First-principles data

[r2SCAN meta-GGA] A15 Mo3Sn in Pm-3n, As substituting for Sn, 25% As: lattice constant a = 5.055 Å, mean distance from the doped site to its 12 nearest neighbours = 2.769 Å, change in volume per atom = -2.206 %
[r2SCAN meta-GGA] Pd3Au3Ag3InSn5 in R3 (remark: doubtful: the k-mesh, or the interpolation on it, may be too coarse): lattice constant a = 7.837 Å, lattice constant c = 17.36 Å
[HSE06+D3] Sb2AsS2 in C2/m, Mn substituting for Sb (3-fold site), 1 in 12: lattice constant a = 10.84 Å, lattice constant b = 3.918 Å, lattice constant c = 12.19 Å, mean distance from the doped site to its 3 nearest neighbours = 2.547 Å, change in volume per atom = -1.688 %
[DFT (PBEsol)] CePd2Ge2 in I4/mmm, In_Ge, with 25% indium: lattice constant a = 4.392 Å, lattice constant c = 9.985 Å, mean distance from the doped site to its 5 nearest neighbours = 2.639 Å, change in volume per atom = 5.645 %
[r2SCAN meta-GGA] wolframite-type gallium tantalate, Bi_Ta, 1 of 8 replaced: lattice constant a = 4.611 Å, lattice constant b = 5.589 Å, lattice constant c = 4.983 Å, mean distance from the doped site to its 6 nearest neighbours = 2.096 Å, change in volume per atom = 0.964 %
[r2SCAN meta-GGA] HfMnO4 in P2/c (remark: not the ground state): lattice constant a = 4.745 Å, lattice constant b = 5.205 Å, lattice constant c = 5.007 Å
[r2SCAN meta-GGA] SnGe2N4 in Fd-3m: lattice constant a = 8.508 Å
[DFT (PBEsol)] AlSn4, film with its surfaces parallel to the (001) planes, ~13 Å thick: lattice constant a = 6.336 Å, lattice constant b = 6.863 Å, mean distance to the nearest neighbour = 2.858 Å, height between the outermost atoms = 11.79 Å
[r2SCAN meta-GGA] BaMoO3 in P63/mmc: lattice constant a = 5.850 Å, lattice constant c = 9.310 Å
[r2SCAN meta-GGA] Ga3Al4P6As in R3m, Pb_Ga (next to 4 P), 1 of 9 replaced: lattice constant a = 3.916 Å, lattice constant c = 67.03 Å, mean distance from the doped site to its 4 nearest neighbours = 2.675 Å, change in volume per atom = 2.078 %
[r2SCAN meta-GGA] MgLaRhSi2 in I-4m2, Ge substituting for Si, 1 in 10: lattice constant a = 4.174 Å, lattice constant c = 10.88 Å, mean distance from the doped site to its 5 nearest neighbours = 2.604 Å, change in volume per atom = 0.516 %
[r2SCAN meta-GGA] Co3Ni3Cu in P63/m: lattice constant a = 6.568 Å, lattice constant c = 4.031 Å, density = 9.183 g/cm³, mean distance to the nearest neighbour = 2.459 Å, shortest distance between two atoms = 2.453 Å
[DFT (PBEsol)] Fe5Ni6Cu in Cmmm, Pt_Ni (next to 2 Cu, 6 Fe and 4 Ni), 1 of 18 replaced: lattice constant a = 3.525 Å, lattice constant b = 10.62 Å, lattice constant c = 7.028 Å, mean distance from the doped site to its 12 nearest neighbours = 2.545 Å, change in volume per atom = 1.513 %
[r2SCAN meta-GGA] tetragonal barium peroxide in I4/mmm, Hf_Ba, 1 of 16 replaced: lattice constant a = 3.788 Å, lattice constant c = 6.927 Å, change in volume per atom = -0.135 %
[r2SCAN meta-GGA] Zr2NbIn in P4/mmm: lattice constant a = 3.552 Å, lattice constant c = 6.762 Å, density = 7.594 g/cm³, mean distance to the nearest neighbour = 2.998 Å, shortest distance between two atoms = 2.966 Å
[DFT (PBEsol)] double perovskite Ba2HoSbO6 (remark: not the ground state): lattice constant a = 8.393 Å [lab value: a = 8.412 Å (neutron powder diffraction)]